Computed values

[SevenNet-l3i5 (machine-learned potential)] MnCoPd3Ni3 (space group No. 115), +2% uniaxial deformation along [001]: elastic strain energy = 1.840 meV atom⁻¹, axial stress under uniaxial loading (tensile positive) = 2.332 GPa
[PBE] wurtzite lithium chloride, external pressure of 1 GPa: mean atomic volume = 20 Å3/atom [measured: LiCl (Fm-3m) at ambient pressure: volume 17.00 Å³/atom (diffraction)]
[vdW-DF2] ordered Rb0.5K0.5CdF3 (space group No. 225): electron band mass = 0.43 mₑ
[LDA] WMoCSi (space group No. 25), ε_biax = +1% in the (100) plane: DOS within ~0.2 eV of E_F = 0.488 states/eV per atom, ⟨v_F⟩ = 3.859 10⁵ m/s, elastic strain energy = 2.049 meV atom⁻¹, mean in-plane normal stress in the tension-positive convention = 3.018 GPa
[PBEsol] LiCu3O8 (space group No. 38): mean atomic volume = 11 Å3/atom
[PBEsol] C49 zirconium disilicide: mean atomic volume = 16 Å3/atom [measured: volume 16.71 Å³/atom (diffraction)]
[PBEsol] H2ZrWO6 (space group No. 148): electron band mass = 0.59 mₑ
[r2SCAN] WMoIrPt (space group Pmm2), +1% uniaxial strain along [001]: cell parameter a = 2.751 angstrom, b-axis length = 4.457 angstrom, lattice parameter c = 4.929 angstrom, ρ_calc = 18.33 g cm⁻³, mean nearest-neighbour distance = 2.738 angstrom, d_min(Mo–first shell) = 2.733 angstrom
[LDA] ordered CdS0.5Se0.25Te0.25 (space group No. 12): ΔE_f = -0.5 eV per atom
[vdW-DF-C09] HfSi2O6 (space group No. 21), external pressure of 4 GPa: mean atomic volume = 16 Å3/atom
[LDA] ordered Ge0.5Si0.5O2 (space group No. 9), at the lattice parameters of SnSiO4 (remark: doubtful): hole effective mass (harmonic mean over directions) = 2.773 mₑ
[r2SCAN] Cu2ZnGeTe4 (space group No. 121), ε_biax = +1% in the (100) plane: mean atomic volume = 27 Å3/atom
[PBE] HfTiN2O (space group No. 8), strained +3.38% in shear between [100] and [010] (remark: doubtful: the cells may differ in a second way, such as a distortion that only some of them made, so their differences needn't come from the stated change): hole effective mass (harmonic mean over directions) = 0.907 mₑ
[PBE] WVO4 (space group No. 65), ε_biax = -0.5% in the (010) plane: computed bandgap = 0.0 eV
[MACE-MPA-0 (machine-learned potential)] HfSnS4 (space group No. 115): elastic modulus C11 = 59.25 GPa, elastic modulus C12 = 114.4 GPa, elastic modulus C13 = 29.22 GPa, elastic modulus C33 = 43.90 GPa, elastic modulus C44 = -35.00 GPa
[PET-OMat-S (machine-learned potential)] PtCd2 (space group No. 225): bulk elastic modulus = 82 GPa
[PBE] TmErCo2As2 (space group No. 194): cell parameter a = 4.008 angstrom, lattice parameter c = 15.37 angstrom
[PBE] Mg3Be3Zn2S8 (space group C2/m): mean atomic volume = 18 Å3/atom
[PBEsol] Sn2ZrTiO6 (space group Pmm2): ΔE_f = -2.4 eV per atom
[PBEsol] chalcopyrite copper gallium selenide, +0.5% uniaxial deformation along [110]: mean strain normal to the load axis = -0.150 %
[PBE+D3(BJ)] VPtS4 (space group No. 10), external pressure of 1 GPa: total magnetic moment per atom = 0.2 μ_B/atom
[PBEsol] CdZn2O3 (space group No. 44): lowest optical-branch frequency at the BZ center (negative for an imaginary mode) = 75.31 cm^-1
[PBEsol] B82 Ni2In, external pressure of 3 GPa: mean atomic volume = 13 Å3/atom [measured: Ni2In (P63/mmc) at ambient pressure: volume 13.56 Å³/atom (diffraction)]
[SevenNet-0 (machine-learned potential)] CoIr2NiSi4 (space group Pm), -1.5% biaxial strain in the (001) plane, other dimensions held: elastic strain energy = 8.306 meV atom⁻¹, mean in-plane normal stress in the tension-positive convention = -6.916 GPa